DFT results

Sn<sub>6</sub>STe<sub>5</sub> (#164), -4.5% biaxial strain in the (10-10) plane / PET-OMat-S (machine-learned potential) / volume: 30.0 Å³ per atom
HfNbF6 (Fm-3m) / DFT-PBEsol (remark: doubtful: a missing or small moment may come from starting with too little spin, or none) / volume: 17.6 Å³ per atom
thortveitite (Sc<sub>2</sub>Si<sub>2</sub>O<sub>7</sub>), +2.4% biaxial strain in the (001) plane / SevenNet-l3i5 (machine-learned potential) / volume: 12.1 Å³ per atom [measured: unstrained Sc2Si2O7 (C2/m): volume 11.47 Å³/atom (diffraction)]
Li<sub>2</sub>MgC<sub>2</sub>O<sub>6</sub> (#166) / DFT-PBEsol / volume: 10.0 Å³ per atom
YLu2F3Br6 (C2/m), +0.5% uniaxial strain along [001] / rVV10 / volume: 27.7 Å³ per atom
ordered In<sub>0.25</sub>Al<sub>0.5</sub>Ga<sub>0.25</sub>As<sub>0.25</sub>Sb<sub>0.75</sub> (#6) / DFT (LDA) / volume: 27.9 Å³ per atom
BaLaAu<sub>2</sub>Sn<sub>2</sub> (#164), +1% uniaxial strain along [0001] / SevenNet-0 (machine-learned potential) / volume: 29.6 Å³ per atom
D022 VNi<sub>3</sub> / BLYP / volume: 11.7 Å³ per atom [measured: volume 11.14 Å³/atom (diffraction)]
Hf<sub>3</sub>Si<sub>2</sub> (#127), +1% biaxial strain in the (001) plane / DFT-r2SCAN / volume: 18.1 Å³ per atom
ordered Cd<sub>0.2</sub>Hg<sub>0.2</sub>Zn<sub>0.6</sub>S (#160) / PET-OMat-S+D3(BJ) (machine-learned potential) / volume: 21.8 Å³ per atom
PdNi<sub>2</sub>Ga (#123) / DFT-r2SCAN / volume: 12.4 Å³ per atom
FrCsKLaI<sub>6</sub> (#216) / rev-vdW-DF2 / volume: 52.5 Å³ per atom